## Ga2Ba4O7 (space group P21/c)
r2SCAN results
mean atomic volume: 17 Å³ per atom
experiment: volume = 17.47 Å³/atom (diffraction)

## ScGaS3 (space group Pnma)
r2SCAN results
mean atomic volume: 23 Å³ per atom

## Ba3W2O9 (space group R-3c)
HSE06 results
mean atomic volume: 15 Å³ per atom
experiment: volume = 14.80 Å³/atom (diffraction)

## Cu4La4O4SeS3 (space group P4mm)
r2SCAN results
mean atomic volume: 17 Å³ per atom